Calculations on InHfTi2N4 (space group #10) with r2SCAN yield a density of states within about 0.2 eV of the Fermi energy of 0.469 states/eV per atom.
With HSE06, we obtain for Hf2InTe4 (space group #10) (+3% uniaxial strain along [010], other dimensions held) a density of states within about 0.2 eV of the Fermi energy of 0.337 states/eV per atom, an energy difference ΔE with respect to the unstrained lattice of 6.036 meV per atom and a tension-positive uniaxial stress of 1.872 GPa.
Calculations on MnAu3Ga (space group #11) (no spin) with PBEsol yield a density of states within about 0.2 eV of the Fermi energy of 1.534 states/eV per atom and a ΔE vs. FM start of 1508 meV per Mn atom.
Calculations on In3AlO (space group #221) (on the lattice of Sc3AlO) with mBEEF yield a density of states within about 0.2 eV of the Fermi energy of 0.419 states/eV per atom.
With PBEsol, we obtain for LaNi4Co (space group Cmmm) a density of states within about 0.2 eV of the Fermi energy of 1.186 states/eV per atom, a near-EF spin polarization of -60.03 % and a largest on-site spin moment of 1.333 Bohr magnetons.
Calculations on Ca3Ga4Si2 (space group #12) (-1% uniaxial strain along [100]) with PBEsol yield a density of states within about 0.2 eV of the Fermi energy of 0.306 states/eV per atom, an energy difference ΔE with respect to the unstrained lattice of 0.696 meV per atom and a tension-positive uniaxial stress of -0.888 GPa.
Calculations on PbCd2SeTe2 (space group I4/mmm) (on the lattice of PbGe2SeTe2) with PBEsol yield a density of states within about 0.2 eV of the Fermi energy of 0.314 states/eV per atom.
Calculations on La4Zn2Mg (space group #166) (on the lattice of La4Zn2Al) with AM05 yield a density of states within about 0.2 eV of the Fermi energy of 1.215 states/eV per atom.
With LDA, we obtain for MnGa4 (space group #229) (+3% shear strain between [110] and [001]) (remark: not the ground state) a density of states within about 0.2 eV of the Fermi energy of 0.539 states/eV per atom, a near-EF spin polarization of 34.10 % and a largest on-site spin moment of 0.444 Bohr magnetons. In experiments on MnGa4 (Im-3m), the ordered moment is 0.8 μB (for Mn, at 1.5 K, by neutron powder diffraction, on a polycrystal).
With r2SCAN, we obtain for Sr2IrRhZn4 (space group #38) (+2.25% shear strain between [001] and [100]) a density of states within about 0.2 eV of the Fermi energy of 0.481 states/eV per atom, an energy difference ΔE with respect to the unstrained lattice of 0.528 meV per atom and a σ_shear of 0.355 GPa.
With mBEEF, we obtain for Ti2MnRu3 (space group #123) (on the lattice of V2MnRu3) a density of states within about 0.2 eV of the Fermi energy of 0.635 states/eV per atom, a near-EF spin polarization of 63.42 % and a largest on-site spin moment of 3.456 Bohr magnetons.
Calculations on CoGaAl (space group #131) (+3% uniaxial strain along [001]) with MS2 yield a density of states within about 0.2 eV of the Fermi energy of 0.505 states/eV per atom.
Calculations on Ge3Si4C3 (space group #160) (on the lattice of Sn3Si4C3) with SCAN+rVV10 (remark: doubtful) yield a density of states within about 0.2 eV of the Fermi energy of 0.082 states/eV per atom.
Calculations on TaRh (space group #65) with r2SCAN (remark: doubtful: the average over energy may be far from the value at the Fermi level itself, and can even change the other way) yield a density of states within about 0.2 eV of the Fermi energy of 0.771 states/eV per atom.
With r2SCAN, we obtain for A15 V3Ir (space group Pm-3n) (-2.4% biaxial strain in the (110) plane) (remark: doubtful) a density of states within about 0.2 eV of the Fermi energy of 0.620 states/eV per atom.
With LDA, we obtain for HfTiSi (space group #129) a density of states within about 0.2 eV of the Fermi energy of 0.669 states/eV per atom.
Calculations on rock-salt CoO (+0.8% biaxial strain in the (110) plane) with SOGGA (remark: not the ground state) yield a density of states within about 0.2 eV of the Fermi energy of 1.917 states/eV per atom, a ⟨vF⟩ of 1.412 10⁵ m/s, a near-EF spin polarization of -69.06 %, a largest on-site spin moment of 2.371 Bohr magnetons, an energy difference ΔE with respect to the unstrained lattice of -0.774 meV per atom and an average in-plane stress (σxx + σyy)/2 (tensile > 0) of -1.301 GPa. Experiment gives unstrained CoO (Fm-3m) an ordered moment of 3.8 μB (for Co, bulk).
Calculations on Ru6Co (space group R-3m) (at 1.5 GPa) with LDA yield a density of states within about 0.2 eV of the Fermi energy of 1.492 states/eV per atom and a largest on-site spin moment of 0.000 Bohr magnetons.
With WC, we obtain for Ta4C3P (space group #166) a density of states within about 0.2 eV of the Fermi energy of 0.382 states/eV per atom.
Calculations on MoNbCSi (space group #160) (at 3 GPa) with vdW-DF yield a density of states within about 0.2 eV of the Fermi energy of 0.868 states/eV per atom and a ⟨vF⟩ of 3.471 10⁵ m/s.
Calculations on IrCo4Ag (space group #156) with r2SCAN yield a density of states within about 0.2 eV of the Fermi energy of 0.767 states/eV per atom, a near-EF spin polarization of -42.47 %, a Voigt–Reuss–Hill shear modulus of 61.96 GPa, a Young's modulus E in the Hill approximation of 168.7 GPa, a C11 of 320.2 GPa and a C12 of 197.9 GPa.
Calculations on Hf2Nb2CN (space group P3m1) (on the lattice of Ti2Nb2CN) with r2SCAN yield a density of states within about 0.2 eV of the Fermi energy of 0.512 states/eV per atom.
With HSE06, we obtain for InGe2Te3 (space group #71) (-1.5% biaxial strain in the (001) plane) a density of states within about 0.2 eV of the Fermi energy of 0.256 states/eV per atom.
Calculations on HfTi2Cr2N5 (space group #160) (+0.8% biaxial strain in the (0001) plane) with r2SCAN+rVV10 yield a density of states within about 0.2 eV of the Fermi energy of 0.260 states/eV per atom, a near-EF spin polarization of -13.44 % and a largest on-site spin moment of 2.525 Bohr magnetons.